AgRhPtBi [F-43m, no. 216] was studied in MACE-MPA-0 (machine-learned potential), where its elastic tensor component C11 equals 119.6 GPa, its elastic tensor component C12 equals 126.8 GPa and its elastic tensor component C44 equals 42.42 GPa.

HfZrVNb2N5 [Imm2] was studied in SevenNet-l3i5 (machine-learned potential), where its E_f equals -1.28 eV atom⁻¹.

Within GFN1-xTB (tight binding), Ge2Si [Imm2] is found to have an atomic volume of 23.5 Å³ per atom.

SnSiO4 [P63, no. 173] was studied in MACE-MPA-0 (machine-learned potential) (remark: without LO-TO splitting), where its ω_max(Γ) equals 1062 cm⁻¹.

Within PBEsol, purple gold (AuAl2) is found to have a bulk modulus of 116 GPa.

Within PBE+D3(BJ), a nanosheet of Mo3SnS8 (remark: doubtful) is found to have a work function φ of 5.80 eV.

CuFeV2O7 [C2, no. 5] (+1.6% biaxial strain parallel to (010)) was studied in PBEsol, where its atomic volume equals 11.8 Å³ per atom.

Within HSE06, In3Li5O4 [P2, no. 3] is found to have a calculated bandgap energy of 0.00 eV.

Within HSE06@PBE, tetragonal HfO2 (+1% biaxial strain parallel to (110)) is found to have a calculated minimum direct band gap of 6.527 eV. Experimentally, unstrained HfO2 (monoclinic, P21/c) has a smallest direct gap of 5.61 eV (powder, 300 K, diffuse reflectance).

Within PBE, AlInMnNi [P4/mmm, no. 123] (+3% biaxial strain in (001), no Poisson relaxation) is found to have an average nearest-neighbor distance of 2.665 Å, a minimum first-shell coordination distance d_min of Mn of 2.683 Å and a distance from manganese to the furthest atom in its first coordination sphere of 3.053 Å.

2H-WSe2 was studied in LDA, where its atomic volume equals 19.5 Å³ per atom. As measured, it has a volume of 20.15 Å³/atom (diffraction).

willemite-II Si3N4 (under an applied pressure of 15 GPa) was studied in PET-OMat-S (machine-learned potential), where its atomic volume equals 9.2 Å³ per atom. Experimentally, Si3N4 (P63/m) at ambient pressure has a volume of 10.39 Å³/atom (200 K, diffraction).